Simulation summary

Hf1 O8 Ru2 V1 (P-4m2, tetragonal) | PET-OMat-S (machine-learned potential) | cell volume per atom 12.6 A^3/atom
Hf3 O8 Zr1 (C222, orthorhombic) | LAK | cell volume per atom 14.2 A^3/atom
cobalt(II) metaphosphate (CoP2O6) (C2/c, monoclinic) | GGA-PBEsol | cell volume per atom 11.2 A^3/atom
cristobalite-type BPO4 (I-4), -0.8% biaxial strain in the (001) plane | MACE-MPA-0+D3(BJ) (machine-learned potential) | cell volume per atom 10.5 A^3/atom; vs observed: unstrained BPO4 (I-4): volume 10.38 Å³/atom (diffraction)
Heusler ScPd2In (Fm-3m, cubic) | PET-OMat-S (machine-learned potential) | cell volume per atom 17.9 A^3/atom
cubic SrZrO3 (Pm-3m), at 1.5 GPa | PET-MAD-S 1.6 (machine-learned potential) | cell volume per atom 14.1 A^3/atom; vs observed: SrZrO3 (Pnma) at ambient pressure: volume 13.79 Å³/atom (diffraction)
indium(II) sulfide (InS) (C2/m, monoclinic), +0.5% (001) biaxial strain | revPBE+D3(BJ) | cell volume per atom 22.5 A^3/atom; vs observed: unstrained InS (Pnnm): volume 23.29 Å³/atom (diffraction)
Ca2 O8 V3 (C2/m, monoclinic) | PBE+U | cell volume per atom 12.5 A^3/atom
Ge1 Hf2 S2 Si1 (P-4m2, tetragonal) | GGA-PBE | cell volume per atom 17.1 A^3/atom
Cu2 O2 Pb1 (C2/c, monoclinic) | SevenNet-0 (machine-learned potential) | cell volume per atom 15.5 A^3/atom; vs observed: volume 15.08 Å³/atom (diffraction)
As1 Cl1 Ti1 (P3m1, trigonal), +0.5% (0001) biaxial strain | PBE+D3(BJ) | cell volume per atom 20.6 A^3/atom
Al1 Ca1 Li1 P2 (Pmmm, orthorhombic) | DFT-LDA | cell volume per atom 22.6 A^3/atom